* triclinic Be₂Al₂Si₂P₃N₃ (P1): GGA-PBEsol (remark: doubtful) isotropically averaged refractive index n(λ → ∞) 2.991
* BAl2N3 (Cc), +2% biaxial strain in the (100) plane, other dimensions held: r2SCAN+D4 theoretical direct gap Eg,dir 3.842 eV
* InGaAlPTe3 (Cm): LDA average volume per atom 28.2 Å^3/atom
* orthorhombic VTaP₂ (Imm2): r²SCAN average volume per atom 14.5 Å^3/atom
* tetragonal CuAu₂Zn₃ (P4/mmm): r²SCAN average volume per atom 14.6 Å^3/atom
* monoclinic CaAgGaTe₃ (Cm): HSE average electron effective mass 0.19 m_0
* BeHg4Se5 (I-4): N12 E_f -0.25 eV atom⁻¹
* trigonal ZrAs₂O₆F₂ (P3̄m1), under an applied pressure of 4 GPa: HSE06+D3 (remark: doubtful: two programs disagree under rVV10) change in cell volume -17.03 %
* hexagonal CuAlBi (P6₃mc): r²SCAN minimum optical phonon frequency ω_min at the Γ point (imaginary modes negative) 15.62 cm⁻¹
* orthorhombic BeHgCdSe₃ (Imm2): BLYP (remark: doubtful: the gap is so narrow that the bands may be inverted) average electron effective mass 0.04 m_0
* rhombohedral Ca₄N₂BrI (R3̄m): PET-MAD-S 1.6 (machine-learned potential) bulk modulus B0 55 GPa
* tetragonal EuAgSeF (P4/nmm), uniaxially strained by +3% along [110], zero transverse strain: SOGGA magnetization M 1.74 μB/atom
* AuZn3 (P63/mmc), on the lattice of PdZn3: LDA density of electronic states g(E) within roughly 0.2 eV on either side of the Fermi level 0.232 states/eV per atom
* hexagonal close-packed Zr, strained +4.5% in shear between [112̄0] and [0001]: EAM (force field) energy difference ΔE with respect to the unstrained lattice 7.004 meV per atom, shear stress component 2.090 GPa
* trigonal Hf₃ZrSe₅Te₃ (P3m1): HSE (remark: doubtful: it includes the strain energy of another functional's geometry) E_f -1.33 eV atom⁻¹
* rhombohedral NiSnO₃ (R3̄), -1.5% strain applied along the [112̄0] axis: GGA-PBEsol maximum local spin moment 1.567 μB, energy difference ΔE with respect to the unstrained lattice 1.562 meV per atom, uniaxial normal stress (compression negative) -2.992 GPa
* cubic LiZrRuAs (F4̄3m): PET-OMAD-S (machine-learned potential) bulk modulus B0 144 GPa
* hexagonal ScCo₃B₂ (P6/mmm), +2% strain applied along the [112̄0] axis: HSE average volume per atom 10.0 Å^3/atom; vs expt.: unstrained ScCo3B2 (P6/mmm): volume = 10.27 Å³/atom (diffraction)
* triclinic Mg₆S₃OSe₂ (P1): r²SCAN average volume per atom 21.4 Å^3/atom
* rhombohedral MoAu₄ (R3̄m): r²SCAN minimum optical phonon frequency ω_min at the Γ point (imaginary modes negative) 27.98 cm⁻¹
* tetragonal AgInSiSe₄ (I4̄): HSE average volume per atom 26.3 Å^3/atom
* trigonal Nb₅RuCN₅ (P3m1): rev-vdW-DF2 density of electronic states g(E) within roughly 0.4 eV on either side of the Fermi level 0.534 states/eV per atom
* tetragonal Ga₂AlP₃ (I4̄m2), -0.75% isotropic strain within the (001) plane: TM energy difference ΔE with respect to the unstrained lattice 1.007 meV per atom, mean biaxial stress (tension positive) -0.883 GPa
* cubic CuAuSn (F4̄3m), fixed CuInSn cell: r²SCAN density of electronic states g(E) within roughly 0.2 eV on either side of the Fermi level 0.369 states/eV per atom, Fermi-surface average of vF 11.52 10⁵ m/s
* orthorhombic NiCr (Pmma): BEEF-vdW E_f 0.06 eV atom⁻¹
* rhombohedral MgHfN₂ (R3̄m), -1% strain applied along the [0001] axis: rVV10 theoretical direct gap Eg,dir 2.355 eV
* trigonal Cd₂Hg₂SSe₃ (P3m1): PET-OMAD-S (machine-learned potential) bulk modulus B0 52 GPa
* Sc4Sb3S (Cmmm): r²SCAN (remark: without LO-TO splitting) highest phonon wavenumber at q = 0 (without LO–TO splitting) 263 cm⁻¹
* KLiBe2P2 (P-3m1): LDA theoretical direct gap Eg,dir 1.556 eV
* cubic ordered Al₀.₇₅In₀.₂₅Sb (P4̄3m): GGA-PBEsol E_f -0.10 eV atom⁻¹
* BiIn2LaTe6 (Cm): HSE06+D3(BJ) E_f -0.62 eV atom⁻¹
* cubic AlN (Fm3̄m): AM05 average volume per atom 8.3 Å^3/atom; vs expt.: AlN (P63mc): volume = 10.43 Å³/atom (diffraction)